Simulation summary

r²SCAN+U run on LiCoWCl6 [P2] finished: density = 3.66 g/cc, formation energy ΔE_cp relative to the most competing phases = 65 meV/atom
r2SCAN meta-GGA run on lutetium zirconium sulfide Lu2ZrS4 [Cmmm, No. 65] finished: B_0 = 79 GPa
r²SCAN+rVV10 run on VSrHO2 [P4/mmm, No. 123] finished: magnetic moment per atom = 0.00 μ_B/atom
DFT (PBE) run on α-FePO4 [P3121] finished: cell volume per atom = 15.1 Å³ per atom; vs lab value: volume 13.62 Å³/atom (173 K, diffraction)
r²SCAN+rVV10 run on SrCaCdSb2 [Cmc21] finished: magnetic moment per atom = 0.00 μ_B/atom
r²SCAN+rVV10 run on Cu2CdSnTe4 [Pmn21] finished: density = 6.07 g/cc, formation energy ΔE_cp relative to the most competing phases = 19 meV/atom, atomization energy per atom = 3.12 eV/atom; vs lab value: Cu2CdSnTe4 (stannite, I-42m): density 6.127 g/cm³ (300 K, X-ray)
DFT (PBE) run on potassium nickel arsenide K2NiAs2 [Cmcm, No. 63] finished: density = 3.49 g/cc, formation energy ΔE_cp relative to the most competing phases = -22 meV/atom, atomization energy per atom = 2.91 eV/atom
HSE06 hybrid DFT run on SnP2S [Pmn21, No. 31] finished: calculated energy gap = 0.62 eV
r²SCAN+rVV10 run on Ca7Sb3ON [Cmmm, No. 65] finished: cell volume per atom = 24.2 Å³ per atom
HSE06 hybrid DFT run on 1T-SiTe2 [P-3m1] finished: calculated energy gap = 0.00 eV
DFT (PBE) run on AgO2 [Pa-3] finished: calculated energy gap = 0.00 eV
r²SCAN+D4 run on NbTeICl2 [P2/c, No. 13] finished: magnetic moment per atom = 0.00 μ_B/atom
r2SCAN meta-GGA run on actinium cadmium indium oxide AcCdInO4 [Pmc21, No. 26] finished: density = 8.36 g/cc, formation energy ΔE_cp relative to the most competing phases = 135 meV/atom, atomization energy per atom = 4.84 eV/atom
r²SCAN+rVV10 run on Nb2Br7F3 [P-1, No. 2] finished: magnetic moment per atom = 0.00 μ_B/atom
r2SCAN meta-GGA run on potassium hexafluoroplatinate(V) (KPtF6) [R-3, No. 148] finished: cell volume per atom = 14.4 Å³ per atom
a learned potential, on a structure that the potential relaxed and DFT didn't run on Fe-Co compound Fe4Co3 [P6/mmm, No. 191] finished: V_MLIP (MLIP-relaxed geometry, not DFT-relaxed) = 11.72 Å³ per atom, formation energy from a machine-learning potential on its own relaxed structure without DFT relaxation = 0.052 eV/atom, energy relative to competing phases from a machine-learning potential, on a geometry optimized with the potential but not with DFT = 153 meV/atom